DFT results

orthorhombic Hg2TeO3 in Pma2
functional: r²SCAN+D3(BJ)
remark: doubtful
c-axis length: 3.559 angstrom
lab value: a = 10.576, b = 5.958, c = 3.749 Å (diffraction, on the paper's own axes)

ZrGeO4 in I41/a, +1.2% biaxial strain in the (110) plane
functional: DFT-PBEsol
c-axis length: 10.67 angstrom
ρ_calc: 5.979 g/cc
avg. NN distance r_NN: 1.841 angstrom
minimum first-shell distance around O: 1.782 angstrom
longest O–neighbour distance in the first coordination sphere: 1.789 angstrom
perpendicular strain ε_⊥ along the (110) normal: -1.037 %
lab value: unstrained ZrGeO4 (scheelite type, I41/a): a = 4.87, c = 10.57 Å

tetragonal Sb2OSe2 in P4/nmm, -1% uniaxial deformation along [100]
functional: PBE+D3(BJ)
c-axis length: 14.07 angstrom
ρ_calc: 6.359 g/cc
avg. NN distance r_NN: 2.510 angstrom
minimum first-shell distance around O: 2.304 angstrom
longest O–neighbour distance in the first coordination sphere: 2.324 angstrom
average transverse strain: 0.371 %

α-Zn3P2, -3% (100) biaxial strain
functional: DFT-PBEsol
c-axis length: 10.89 angstrom
ρ_calc: 4.968 g/cc
avg. NN distance r_NN: 2.319 angstrom
minimum first-shell distance around P: 2.281 angstrom
longest P–neighbour distance in the first coordination sphere: 2.529 angstrom
perpendicular strain ε_⊥ along the (100) normal: 2.352 %
lab value: unstrained Zn3P2 (tetragonal D5_9 type, P42/nmc): density = 4.55 g/cm³; unstrained Zn3P2 (tetragonal, P42/nmc): a = 8.113, c = 11.473 Å

rhombohedral ordered In0.5Al1.5O3 in R3, +3% (11-20) biaxial strain
functional: DFT-PBEsol
c-axis length: 13.72 angstrom
ρ_calc: 4.916 g/cc
avg. NN distance r_NN: 1.907 angstrom
minimum first-shell distance around O: 1.863 angstrom
longest O–neighbour distance in the first coordination sphere: 2.100 angstrom
perpendicular strain ε_⊥ along the (11-20) normal: -1.992 %

Li2PtZn in P4/mmm
functional: DFT-PBEsol
c-axis length: 5.215 angstrom
ρ_calc: 8.527 g/cc
avg. NN distance r_NN: 2.496 angstrom

hexagonal Mo2Ni3P in P63/mmc, -1.5% (10-10) biaxial strain
functional: DFT-PBEsol
c-axis length: 7.206 angstrom
ρ_calc: 9.643 g/cc
avg. NN distance r_NN: 2.383 angstrom
minimum first-shell distance around P: 2.256 angstrom
longest P–neighbour distance in the first coordination sphere: 2.272 angstrom
perpendicular strain ε_⊥ along the (10-10) normal: 1.308 %
lab value: unstrained Mo2Ni3P (MgZn2 type, P63/mmc): a = 4.688, c = 7.601 Å (X-ray diffraction), density = 9.15 g/cm³ (X-ray density, X-ray diffraction)

HfCrCSi in R3m, at 6 GPa
functional: DFT-PBE
remark: doubtful
c-axis length: 18.63 angstrom

rhombohedral ordered W0.5Mo0.5N in R3, +2.4% (11-20) biaxial strain
functional: DFT-PBEsol
c-axis length: 17.48 angstrom
ρ_calc: 12.58 g/cc
avg. NN distance r_NN: 2.181 angstrom
minimum first-shell distance around W: 2.171 angstrom
longest W–neighbour distance in the first coordination sphere: 2.198 angstrom
perpendicular strain ε_⊥ along the (11-20) normal: -1.719 %

wurtzite MgO in P63mc, -1% biaxial strain in the (10-10) plane
functional: DFT-PBE
c-axis length: 5.062 angstrom
ρ_calc: 2.785 g/cc
avg. NN distance r_NN: 1.983 angstrom
minimum first-shell distance around O: 1.983 angstrom
longest O–neighbour distance in the first coordination sphere: 2.000 angstrom
perpendicular strain ε_⊥ along the (10-10) normal: 0.958 %
lab value: unstrained MgO (Fm-3m): density = 3.58 g/cm³ (Irtran 5)

orthorhombic Sn2CGe in Pmm2
functional: DFT-PBE
remark: doubtful
c-axis length: 6.474 angstrom

hexagonal GaN in P63/mmc
functional: rev-vdW-DF2
remark: doubtful
c-axis length: 7.121 angstrom

tetragonal ordered Sn0.75Si0.25 in P-4m2, -4.5% (100) biaxial strain
functional: DFT-PBE
c-axis length: 6.086 angstrom
ρ_calc: 5.253 g/cc
avg. NN distance r_NN: 2.660 angstrom
minimum first-shell distance around Sn: 2.602 angstrom
longest Sn–neighbour distance in the first coordination sphere: 2.802 angstrom
perpendicular strain ε_⊥ along the (100) normal: 3.490 %

tetragonal Hf2Ge in I4/mcm, -1.5% (100) biaxial strain
functional: DFT-r2SCAN
c-axis length: 5.190 angstrom
ρ_calc: 12.72 g/cc
avg. NN distance r_NN: 2.729 angstrom
minimum first-shell distance around Ge: 2.595 angstrom
longest Ge–neighbour distance in the first coordination sphere: 2.815 angstrom
perpendicular strain ε_⊥ along the (100) normal: 0.903 %
lab value: unstrained Hf2Ge (CuAl2 type, I4/mcm): a = 6.574, c = 5.361 Å

rhombohedral TlFeO3 in R-3c, -2% (10-10) biaxial strain
functional: DFT-PBE
c-axis length: 13.00 angstrom
ρ_calc: 9.232 g/cc
avg. NN distance r_NN: 2.005 angstrom
minimum first-shell distance around O: 1.935 angstrom
longest O–neighbour distance in the first coordination sphere: 1.994 angstrom
perpendicular strain ε_⊥ along the (10-10) normal: 1.717 %

tetragonal TiGeO4 in P-4m2
functional: DFT-PBE
remark: doubtful
c-axis length: 5.595 angstrom

hexagonal Y5Pb3 in P63/mcm, +3% (10-10) biaxial strain
functional: DFT-r2SCAN
c-axis length: 6.860 angstrom
ρ_calc: 7.199 g/cc
avg. NN distance r_NN: 3.150 angstrom
minimum first-shell distance around Y: 3.083 angstrom
longest Y–neighbour distance in the first coordination sphere: 4.068 angstrom
perpendicular strain ε_⊥ along the (10-10) normal: -1.440 %

trigonal ordered Si0.5Ge0.25Sn0.25 in P3m1, -1.2% (10-10) biaxial strain
functional: DFT-PBE
c-axis length: 13.39 angstrom
ρ_calc: 4.199 g/cc
avg. NN distance r_NN: 2.439 angstrom
minimum first-shell distance around Si: 2.364 angstrom
longest Si–neighbour distance in the first coordination sphere: 2.558 angstrom
perpendicular strain ε_⊥ along the (10-10) normal: 0.632 %

tetragonal Sr4Ti3O10 in I4/mmm, +0.8% uniaxial deformation along [100]
functional: DFT-PBEsol
c-axis length: 27.97 angstrom
ρ_calc: 5.091 g/cc
avg. NN distance r_NN: 2.100 angstrom
minimum first-shell distance around O: 1.939 angstrom
longest O–neighbour distance in the first coordination sphere: 1.980 angstrom
average transverse strain: -0.181 %
lab value: unstrained Sr4Ti3O10 (Ruddlesden-Popper, I4/mmm): a = 3.9, c = 28.1 Å

Sr2MgMoO6 in I4/m, -1.2% uniaxial strain along [100]
functional: DFT-PBEsol
c-axis length: 7.979 angstrom
ρ_calc: 5.377 g/cc
avg. NN distance r_NN: 2.055 angstrom
minimum first-shell distance around Mo: 1.906 angstrom
longest Mo–neighbour distance in the first coordination sphere: 1.922 angstrom
average transverse strain: 0.299 %
lab value: unstrained Sr2MgMoO6 (I4/m): a = 5.571, c = 7.923 Å (298 K, neutron powder diffraction)

Fe2PtMn9 in P4/mmm, -1.5% uniaxial strain along [100]
functional: DFT (LDA)
c-axis length: 10.38 angstrom
ρ_calc: 10.70 g/cc
avg. NN distance r_NN: 2.396 angstrom
minimum first-shell distance around Fe: 2.372 angstrom
longest Fe–neighbour distance in the first coordination sphere: 2.448 angstrom
average transverse strain: 0.529 %

tetragonal SrHfSb2Te2 in P4mm, -0.75% (100) biaxial strain
functional: DFT-PBEsol
c-axis length: 9.208 angstrom
ρ_calc: 7.716 g/cc
avg. NN distance r_NN: 3.039 angstrom
minimum first-shell distance around Sr: 3.246 angstrom
longest Sr–neighbour distance in the first coordination sphere: 3.492 angstrom
perpendicular strain ε_⊥ along the (100) normal: 0.892 %

tetragonal In2GaBAs4 in I-4, -1% (100) biaxial strain
functional: DFT-PBEsol
c-axis length: 10.94 angstrom
ρ_calc: 5.723 g/cc
avg. NN distance r_NN: 2.272 angstrom
minimum first-shell distance around As: 2.096 angstrom
longest As–neighbour distance in the first coordination sphere: 2.097 angstrom
perpendicular strain ε_⊥ along the (100) normal: 0.948 %

tetragonal RuNiCu in I4mm, +1% uniaxial deformation along [100]
functional: DFT-PBE
c-axis length: 10.99 angstrom
ρ_calc: 9.987 g/cc
avg. NN distance r_NN: 2.545 angstrom
minimum first-shell distance around Cu: 2.564 angstrom
longest Cu–neighbour distance in the first coordination sphere: 2.689 angstrom
average transverse strain: -0.369 %

HfCoNiSi2 in I-4m2, +1.5% biaxial strain in the (100) plane
functional: DFT-PBEsol
c-axis length: 9.774 angstrom
ρ_calc: 8.805 g/cc
avg. NN distance r_NN: 2.363 angstrom
minimum first-shell distance around Co: 2.241 angstrom
longest Co–neighbour distance in the first coordination sphere: 2.253 angstrom
perpendicular strain ε_⊥ along the (100) normal: -1.499 %

hexagonal ordered NiAs0.5Sb0.5 in P-6m2, +1.5% uniaxial deformation along [11-20]
functional: DFT-PBEsol
c-axis length: 5.000 angstrom
ρ_calc: 8.434 g/cc
avg. NN distance r_NN: 2.452 angstrom
minimum first-shell distance around As: 2.480 angstrom
longest As–neighbour distance in the first coordination sphere: 2.494 angstrom
average transverse strain: -0.511 %

rhombohedral Li2GeWO6 in R-3, +1.2% (10-10) biaxial strain
functional: DFT-PBE
c-axis length: 13.39 angstrom
ρ_calc: 6.096 g/cc
avg. NN distance r_NN: 1.934 angstrom
minimum first-shell distance around O: 1.907 angstrom
longest O–neighbour distance in the first coordination sphere: 2.004 angstrom
perpendicular strain ε_⊥ along the (10-10) normal: -0.707 %

Zr2GeSiO8 in I-4, +1.5% biaxial strain in the (110) plane
functional: DFT-PBE
c-axis length: 10.82 angstrom
ρ_calc: 5.359 g/cc
avg. NN distance r_NN: 1.802 angstrom
minimum first-shell distance around Si: 1.673 angstrom
longest Si–neighbour distance in the first coordination sphere: 1.684 angstrom
perpendicular strain ε_⊥ along the (110) normal: -1.126 %

tetragonal Hg7S5Se2 in I-4m2
functional: DFT-PBEsol
remark: doubtful
c-axis length: 41.58 angstrom

SbMnO3 in P63/mmc
functional: DFT-PBEsol
remark: doubtful
c-axis length: 11.60 angstrom

rhombohedral BiIn3O6 in R3, +2.4% (11-20) biaxial strain
functional: DFT-PBE
c-axis length: 15.35 angstrom
ρ_calc: 7.449 g/cc
avg. NN distance r_NN: 2.193 angstrom
minimum first-shell distance around Bi: 2.319 angstrom
longest Bi–neighbour distance in the first coordination sphere: 2.501 angstrom
perpendicular strain ε_⊥ along the (11-20) normal: -2.299 %

LiGaMo2O8 in P-1
functional: DFT-r2SCAN
remark: doubtful: two programs disagree under PBEsol
c-axis length: 7.309 angstrom
lab value: a = 6.723, b = 7.098, c = 7.258 Å (single crystal, 293 K, single-crystal diffraction, on the paper's own axes)